First-principles data

crystal	space group	system	functional	remark	result	lab value
NiAgCu2	R3m	-	DFT (LDA)	-	electronic density of states near the Fermi level (within about 0.2 eV) 0.538 states/eV per atom; mean magnitude of the group velocity on the Fermi surface 5.409 10⁵ m/s	-
Ge3Si	C2/m	+1.6% biaxial strain in the (100) plane	DFT-PBE	doubtful: so small a gap may close between the k-points	theoretical energy band gap 0.03 eV	-
CoRhNiAl3	P4mm	-	PET-OMat-S (machine-learned potential)	-	Voigt–Reuss–Hill shear modulus 81.74 GPa; E_Hill 211.5 GPa; stiffness matrix element C11 235.4 GPa; stiffness matrix element C12 135.2 GPa; stiffness matrix element C13 141.4 GPa; stiffness matrix element C33 232.5 GPa	-
ScGaO3	P63/mmc	-	DFT (r2SCAN)	-	hole conductivity effective mass (directional harmonic mean) 1.117 m0	-
TiNbS4	I4_1/a	-	DFT-PBEsol	doubtful	magnetic moment per atom 0.15 μB/atom	-
Sr3Ru2O5Br2	I4/mmm	+1.5% biaxial strain in the (001) plane	DFT (r2SCAN)	-	electronic density of states near the Fermi level (within about 0.4 eV) 0.548 states/eV per atom	-
MoSSe	P-6m2	-	DFT (r2SCAN)	-	theoretical energy band gap 0.73 eV	MoSSe (P3m1): optical gap = 1.78 eV (film, 1 layer, 0 K, photoluminescence of the neutral exciton)
WMoS4	-	sheet, +1% uniaxial strain in its plane, at right angles to a shortest lattice vector	DFT (r2SCAN)	-	ionization potential 5.96 eV	-
Na6SiWO8	P2	+1% biaxial strain in the (100) plane, other dimensions held	DFT-PBEsol	doubtful	hole conductivity effective mass (directional harmonic mean) 3.017 m0	-
InBAsSb	R3m	-	PET-OMAD-S (machine-learned potential)	-	stiffness matrix element C44 31.93 GPa; ν_VRH 0.272; Vickers hardness predicted by an empirical model 5.463 GPa; longitudinal acoustic velocity (polycrystalline average) 4.437 km/s; transverse sound velocity vt of the polycrystalline aggregate 2.482 km/s; ΘD (elastic) 290.1 K	-
CrVSb2	P-3m1	-	PET-OMat-S (machine-learned potential)	-	stiffness matrix element C44 80.67 GPa; ν_VRH 0.272; longitudinal acoustic velocity (polycrystalline average) 4.029 km/s; transverse sound velocity vt of the polycrystalline aggregate 2.253 km/s; ΘD (elastic) 271.1 K	-
PbZnO2	P4/nmm	+1% biaxial strain in the (001) plane	DFT (r2SCAN)	-	effective mass of electrons 0.29 m0	-
Ge	I4/mmm	-	SevenNet-0 (machine-learned potential)	-	softest optical mode frequency at q = 0 (negative if unstable) 64.90 cm⁻¹	-
ZnSiN2	P3m1	-	optB88-vdW	-	compression modulus 163 GPa	-
AgCu2Sn	Pmn21	+1% biaxial strain in the (001) plane, other dimensions held	DFT-PBEsol	-	electronic density of states near the Fermi level (within about 0.2 eV) 0.290 states/eV per atom; direction-averaged in-plane stress σip (positive for tension) 2.438 GPa	-
ScNiP	F-43m	-	DFT-PBEsol	-	Voigt–Reuss–Hill shear modulus 77.53 GPa; E_Hill 196.9 GPa; stiffness matrix element C11 242.6 GPa; stiffness matrix element C12 92.87 GPa; stiffness matrix element C44 79.37 GPa	-
Re2Se3S	-	freestanding sheet, +1.5% biaxial strain in its plane	DFT-PBEsol	doubtful	effective mass of electrons 1.04 m0	-
anatase-type ZrO2	I4_1/amd	-2.25% uniaxial strain along [001]	DFT-PBEsol	-	atomic volume 14.1 Å3/atom	unstrained ZrO2 (P21/c): volume = 11.74 Å³/atom (diffraction)
InBeN	P21/c	-	PET-MAD-S 1.6 (machine-learned potential)	-	Voigt–Reuss–Hill shear modulus 43.27 GPa; E_Hill 107.1 GPa; ν_VRH 0.237; longitudinal acoustic velocity (polycrystalline average) 4.749 km/s; transverse sound velocity vt of the polycrystalline aggregate 2.787 km/s; ΘD (elastic) 384.5 K	-
1T-VTe2	P-3m1	+2% uniaxial strain along [0001]	r2SCAN+rVV10	-	electronic density of states near the Fermi level (within about 0.2 eV) 0.631 states/eV per atom; mean magnitude of the group velocity on the Fermi surface 2.624 10⁵ m/s; DOS spin polarization near EF 70.92 %; largest local magnetic moment (spin contribution) 1.513 Bohr magnetons	-
Cs2Sn2Cl3Br3	P-4m2	-	DFT (LDA)	-	atomic volume 34.7 Å3/atom	-
Sn3CdZnSe5	Cm	-	PET-MAD-S 1.6 (machine-learned potential)	-	formation energy from the elements -0.48 eV/atom	-
TiNbO4	Cmmm	-	rSCAN	doubtful: it includes the strain energy of another functional's geometry	formation energy from the elements -3.01 eV/atom	-
W2MoO9	Cmmm	-	PET-OMat-S (machine-learned potential)	-	atomic volume 15.5 Å3/atom	-
tetragonal PbTiO3	P4mm	-1.2% biaxial strain in the (100) plane	PET-OMat-S (machine-learned potential)	-	atomic volume 13.8 Å3/atom	unstrained PbTiO3 (P4mm): volume = 12.63 Å³/atom (diffraction)
TaSbO5	I4mm	-	DFT-PBE	doubtful	hole conductivity effective mass (directional harmonic mean) 1.491 m0	-
TiSiO4	Cmmm	-2.25% uniaxial strain along [100], other dimensions held	DFT-PBEsol	-	theoretical minimum vertical band gap 0.882 eV	-
Rb2PdTe2	Immm	+3% biaxial strain in the (001) plane, other dimensions held	PET-OMat-S (machine-learned potential)	-	softest optical mode frequency at q = 0 (negative if unstable) 38.87 cm⁻¹	-
Ga3Al3P5As	Pmm2	-	DFT (r2SCAN)	-	effective mass of electrons 0.49 m0	-
γ-CuBr	F-43m	-	GFN1-xTB (tight binding)	-	stiffness matrix element C44 16.91 GPa; ν_VRH 0.393; longitudinal acoustic velocity (polycrystalline average) 3.704 km/s; transverse sound velocity vt of the polycrystalline aggregate 1.553 km/s; ΘD (elastic) 180.1 K	C44 = 14.7 GPa, longitudinal speed of sound = 3.33 km/s (single crystal, low temperature, resonant Brillouin scattering), Debye temperature = 207 K (300 K)
SnGe2SiO8	C2/m	+1% uniaxial strain along [001], other dimensions held	HSE06@PBE	-	theoretical minimum vertical band gap 3.611 eV	-
GeSn7	P-43m	-	DFT (r2SCAN)	-	formation energy from the elements 0.02 eV/atom	-